Crystal	Symmetry	System	observed	Method	Remark	Electron affinity χ [eV]
orthorhombic Sb4S3Se3	Pmc2_1	2D sheet, 1L	-	HSE06@PBE	doubtful	4.19
YSc2In2N5	I4mm	(110) surface, 4.7 Å film	-	PBE	-	3.52
SiO2	C2221	(110) surface, 12.9 Å film	SiO2 (amorphous): electron affinity = 0.9 eV (300 K, approximate)	HSEsol	-	4.01
orthorhombic germanium(II) selenide	-	2D sheet, 4 monolayers	GeSe (Pnma): electron affinity = 4.27 eV (ionisation energy less the band gap)	LDA	-	3.94
GaAs (gallium monoarsenide)	-	(110) facet, 6.1-Å-thick slab	electron affinity = 4.07 eV (single crystal, (110) face, photoelectric threshold minus gap)	PBE	-	4.66
MgHf2O5	Cmcm	(001) surface, 15.5 Å film	-	HSE06@PBE	-	1.46
rhombohedral Pb2SSe	R-3m	(11-20) facet, 8.6-Å-thick slab	-	PBE	-	3.41
GaS	R3m	sheet, 1 layer	-	LDA	-	4.01
rhombohedral lanthanum gallium oxide	-	(11-20) facet, 11.1-Å-thick slab	-	PBEsol	-	3.50
rhombohedral Hg5SSe4	R3m	(11-20) facet, 8.6-Å-thick slab	-	LDA	-	4.97
orthorhombic SnGeO4	Cmmm	(100) facet, 6.5-Å-thick slab	-	PBE	-	7.06
titanium(IV) oxide-B	-	(001) facet, 12.5-Å-thick slab	TiO2 (rutile, P42/mnm): electron affinity = 4 eV	HSE06	-	3.89
tetragonal ZrO2 (zirconium(IV) oxide)	P4_2/nmc	(100) facet, 3.6-Å-thick slab	ZrO2 (phase not stated): electron affinity = 2.4 eV	PBEsol	-	2.63
rhombohedral Al2O3 (aluminum(III) oxide)	R3m	(11-20) facet, 6.0-Å-thick slab	Al2O3 (phase not stated): electron affinity = 1.92 eV	r2SCAN	-	2.09
InBi	F-43m	(110) surface, 4.8 Å film	-	PBE	-	3.67
trigonal Cs2PtC2	P-3m1	(11-20) facet, 8.4-Å-thick slab	-	PBEsol	-	1.56